Comparing methods with experiment: lattice constant c

Ta2Co (I4/mcm)
- experiment: 4.969 Å (diffraction)
- calculated, PBE: 4.976 Å
- calculated, r2SCAN: 4.965 Å
- calculated, PBEsol: 4.92 Å

CsCd4As3 (P4/mmm)
- experiment: 10.787 Å (200 K, diffraction)
- calculated, r2SCAN: 10.93 Å
- calculated, LDA: 10.52 Å
- calculated, PBE: 11.04 Å

Mg2LaNi9 (R-3m)
- experiment: 23.875 Å (single crystal XRD)
- experiment: 23.836 Å (PuNi3 type)
- experiment: 23.98 Å (PuNi3 type)
- calculated, PBEsol: 23.45 Å
- calculated, PBE: 23.68 Å
- calculated, r2SCAN: 23.52 Å

PrTlMo2O8 (P4/nnc)
- experiment: 9.553 Å (single crystal, X-ray diffraction)
- calculated, PBEsol: 9.539 Å

TiOsP (P-62m)
- experiment: 3.625 Å (ordered Fe2P type)
- calculated, PBEsol: 3.676 Å
- calculated, r2SCAN: 3.708 Å

LaIr2Ge2 (P4/nmm)
- experiment: 10.134 Å (CaBe2Ge2 type)
- calculated, r2SCAN: 10.17 Å

CaAl4 (I4/mmm)
- experiment: 11.092 Å (BaAl4 type)
- experiment: 11.07 Å (D1_3)
- calculated, r2SCAN: 11.2 Å

YbHBr (P4/nmm)
- experiment: 7.565 Å (powder, Guinier X-ray diffraction)
- calculated, HSE06: 8.731 Å